crystal & space group & system & measured & theory & remark & result \\
\hline
Cs2KVCl6 & Fm-3m & - & - & AM05 & doubtful: it includes the strain energy of another functional's geometry & heat of formation -1.9 eV atom⁻¹ \\
C17H13F3O5S & No. 2 & P = 2 GPa & - & rVV10 & - & distance from S to its farthest first-shell neighbor 1.603 Å; relative volume variation -10.13 % \\
LuZrSbO6 & No. 149 & in the unit cell of LaZrSbO6 & - & GGA-PBEsol & - & bulk elastic modulus 94 GPa \\
GaAlSb2 & No. 25 & - & - & r²SCAN & - & mh* (harmonic average over directions) 0.132 m_e; E_rel (reference: P-4m2 ordering, 22% unlike pairs) 1.264 meV atom⁻¹ \\
orthorhombic tridymite (silicon dioxide) & No. 20 & -2% [100] uniaxial strain & unstrained SiO2 (C2221): volume 15.08 Å³/atom (diffraction) & MS-B86bl & - & mean atomic volume 16 Å^3/atom \\
Ba2OTe & No. 129 & biaxially strained by -3% in the (001) plane & - & r²SCAN & - & electron effective mass 0.37 m_e \\
C2H5N3O3 & No. 9 & P = 3 GPa & - & HSE06+D3(BJ) & - & electron effective mass 2.07 m_e \\
Y3ScO6 & No. 148 & biaxially strained by +0.75% in the (10-10) plane & - & PET-OMAD-S (machine-learned potential) & - & mean atomic volume 14 Å^3/atom \\
Fe2PtPd & Pmmm & - & - & AM05 & - & density of states within about 0.2 eV of the Fermi energy 0.645 states/eV per atom; avg. Fermi velocity vF 4.478 10⁵ m/s; spin polarization ratio near the Fermi energy -47.35 %; highest spin magnetic moment among all atomic sites 2.866 Bohr magnetons \\
PoSe2 & No. 166 & +3% strain along the [1-100] axis, no transverse cell relaxation & - & SCAN & - & computed lowest direct band-gap energy E_dir 0.369 eV \\
Ta3TiC2Ge2 & No. 156 & - & - & r²SCAN & - & bulk elastic modulus 205 GPa \\
C7H6N2 & No. 4 & - & - & HSE06+D3 & - & computed Eg 4.4 eV \\
IrPd2 & No. 62 & - & - & optB88-vdW & - & density of states within about 0.4 eV of the Fermi energy 1.451 states/eV per atom \\
Ca2LaSbO6 & No. 14 & - & - & HSEsol & - & computed lowest direct band-gap energy E_dir 5.638 eV \\
Zr3Ru2Si4 & No. 12 & - & - & GGA-PBEsol & - & density of states within about 0.2 eV of the Fermi energy 0.487 states/eV per atom \\
RhCo3Ni2Cu6 & I4/mmm & - & - & MACE-MPA-0 (machine-learned potential) & - & second-order elastic constant C44 104.4 GPa; Poisson's ratio νH in the Hill approximation 0.320; longitudinal sound velocity vl (polycrystalline) 5.227 km/s; polycrystalline transverse sound velocity 2.687 km/s; elastic Debye temperature θD 392.9 K \\
Sn2Pb2SSe3 & P3m1 & - & - & DFT-LDA & - & electron effective mass 0.29 m_e \\
Te2Se & No. 186 & +3% strain along the [0001] axis, no transverse cell relaxation & - & HSE06+D3 & - & mean nearest-neighbour distance 2.871 Å; shortest Se–X distance (X in the first shell) 2.817 Å; distance from Se to its farthest first-shell neighbor 2.817 Å \\
Mn2Ge & No. 194 & nonmagnetic calculation & - & optB88-vdW & - & density of states within about 0.4 eV of the Fermi energy 1.970 states/eV per atom; E − EFM (FM-initialized reference) 270.6 meV per Mn atom \\
CrPt12Zn3 & No. 123 & - & - & r²SCAN & - & magnetization M 0.2 μ_B/atom \\
CrPt4Ni3 & I4/mmm & -3.6% uniaxial strain along [001] & - & DFT-LDA & doubtful & mean atomic volume 13 Å^3/atom \\
Ga3B2SbN3As3 & P31m & - & - & r²SCAN & - & mean atomic volume 15 Å^3/atom \\
NbCo2NiSi5 & No. 156 & - & - & GGA-PBEsol & - & mean atomic volume 13 Å^3/atom \\
Pd2CuSn & Fm-3m & - & - & AM05 & - & density of states within about 0.2 eV of the Fermi energy 0.378 states/eV per atom; avg. Fermi velocity vF 9.286 10⁵ m/s \\
TiNb2WCo2 & I4mm & -1.5% biaxial strain in the (001) plane & - & HSE & - & density of states within about 0.4 eV of the Fermi energy 0.701 states/eV per atom; energy relative to the unstrained structure 9.769 meV atom⁻¹; half-trace of the in-plane stress tensor (compression negative) -7.167 GPa \\
SnO & Pmn21 & - & SnO (tetragonal, P4/nmm): formation enthalpy -280.71 kJ/mol (298 K) & GAM & doubtful: it includes the strain energy of another functional's geometry & heat of formation -1.1 eV atom⁻¹ \\
PdCo2PtGe2 & No. 38 & P = 1.5 GPa & - & GGA-PBEsol & - & magnetization M 0.0 μ_B/atom \\
BaV4O6 & No. 123 & - & - & DFT-LDA & doubtful: it includes the strain energy of another functional's geometry & heat of formation -2.7 eV atom⁻¹ \\
RuNiCo4 & C2/m & - & - & HSE & doubtful: it includes the strain energy of another functional's geometry & heat of formation 0.2 eV atom⁻¹ \\
InGa2Al3As6 & R3 & - & - & GFN1-xTB (tight binding) & - & second-order elastic constant C44 18.78 GPa; Poisson's ratio νH in the Hill approximation 0.327; empirical Vickers hardness estimate 3.639 GPa; longitudinal sound velocity vl (polycrystalline) 4.445 km/s; polycrystalline transverse sound velocity 2.255 km/s; elastic Debye temperature θD 264.9 K \\
SrV2O4 & No. 63 & in the unit cell of CaV2O4 & - & r²SCAN & - & bulk elastic modulus 264 GPa \\
FeCo3Pd & P-1 & P-1 order with 62% unlike pairs & - & HSE & - & computed Eg 0.0 eV \\